When B2AlSb3 (space group P3m1) is calculated with DFT-PBE (remark: doubtful: it includes the strain energy of another functional's geometry), the formation enthalpy is 0.35 eV atom⁻¹. When InCuO (space group Cmme) is calculated with WC (remark: doubtful: it includes the strain energy of another functional's geometry), the formation enthalpy is -0.43 eV atom⁻¹. When Li<sub>8</sub>SrCaB<sub>4</sub>O<sub>12</sub> (space group P2/m) is calculated with SCAN (remark: doubtful: it includes the strain energy of another functional's geometry), the formation enthalpy is -2.68 eV atom⁻¹. We ran DFT-r2SCAN on ordered Ta<sub>0.5</sub>Nb<sub>0.5</sub>Co<sub>2</sub> (space group R-3m) (ferromagnetic) (remark: doubtful: it includes the strain energy of another functional's geometry) and found that its formation enthalpy is -0.08 eV atom⁻¹. We ran PBE+D3(BJ) on Hf<sub>2</sub>S<sub>2</sub>SeTe (space group P3m1) and found that its formation enthalpy is -1.37 eV atom⁻¹. When Sr<sub>3</sub>Fe<sub>2</sub>Al<sub>7</sub> (space group R-3m) is calculated with DFT-PBE, the formation enthalpy is -0.20 eV atom⁻¹. We ran r²SCAN+rVV10 on ordered Ta<sub>0.5</sub>Nb<sub>0.5</sub>N (space group Pm) (remark: doubtful: it includes the strain energy of another functional's geometry) and found that its formation enthalpy is -1.45 eV atom⁻¹. When ordered Ga<sub>0.625</sub>Al<sub>0.375</sub>N (space group P3m1) is calculated with DFT (LDA) (remark: doubtful: it includes the strain energy of another functional's geometry), the formation enthalpy is -1.07 eV atom⁻¹. When WO<sub>3</sub> (space group P2<sub>1</sub>/c) is calculated with TPSS (remark: doubtful), the formation enthalpy is -2.08 eV atom⁻¹. As measured, WO3 (α) has a formation enthalpy of -2.184 eV/atom (298 K). When monoclinic In4S2SeTe (space group Pm, no. 6) is calculated with DFT (LDA), the formation enthalpy is -0.49 eV atom⁻¹. We ran DFT-r2SCAN on RuMo2Si6 (space group P-3m1) and found that its formation enthalpy is -0.10 eV atom⁻¹. When ordered Hf<sub>0.5</sub>Ti<sub>0.5</sub>Si<sub>2</sub> (space group Amm2) is calculated with DFT-PBEsol, the formation enthalpy is -0.66 eV atom⁻¹. When cubic YOF (space group F-43m) is calculated with WC (remark: doubtful: it includes the strain energy of another functional's geometry), the formation enthalpy is -3.91 eV atom⁻¹. Experimentally, YOF (R-3m) has a formation enthalpy of -4.266 eV/atom (powder, 298 K, oxide melt drop solution calorimetry). When Lu2TiAlO6 (space group Fm-3m) is calculated with SevenNet-l3i5 (machine-learned potential), the formation enthalpy is -2.97 eV atom⁻¹. We ran DFT-PBEsol on defect stannite ZnIn<sub>2</sub>Se<sub>4</sub> and found that its formation enthalpy is -0.56 eV atom⁻¹. We ran MACE-MPA-0 (machine-learned potential) on MoVS4 (space group P-3m1) (remark: doubtful: it includes the strain energy of another functional's geometry) and found that its formation enthalpy is -0.83 eV atom⁻¹. We ran DFT (LDA) on SnSi<sub>5</sub> (space group I-4m2) and found that its formation enthalpy is 0.09 eV atom⁻¹. We ran PET-OMat-S (machine-learned potential) on GaN (space group P6<sub>3</sub>/mmc) (remark: doubtful: it includes the strain energy of another functional's geometry) and found that its formation enthalpy is -0.14 eV atom⁻¹. In the lab, GaN (P63mc) shows a formation enthalpy of -160 kJ/mol (298 K, thermochemical tables). We ran DFT-r2SCAN on Mg<sub>3</sub>P<sub>2</sub> (space group P-3m1) and found that its formation enthalpy is -0.78 eV atom⁻¹. Measurements on Mg3P2 (Ia-3) find a formation enthalpy of -464.6 kJ/mol (298 K, relative to white phosphorus). When Li<sub>5</sub>Co<sub>5</sub>B<sub>2</sub> (space group F-43m) is calculated with DFT-PBE, the formation enthalpy is 0.30 eV atom⁻¹. When InScO3 (space group R32) is calculated with WC (remark: doubtful: it includes the strain energy of another functional's geometry), the formation enthalpy is -2.59 eV atom⁻¹. We ran DFT-r2SCAN on MoCrAlC (space group P6<sub>3</sub>mc) and found that its formation enthalpy is -0.13 eV atom⁻¹. We ran DFT (LDA) on ordered Sn<sub>0.5</sub>Ge<sub>0.5</sub>Te (space group P4/mmm) and found that its formation enthalpy is -0.15 eV atom⁻¹. We ran TPSS on Ta<sub>2</sub>NbVO<sub>10</sub> (space group Pm) (remark: doubtful: it includes the strain energy of another functional's geometry) and found that its formation enthalpy is -2.55 eV atom⁻¹.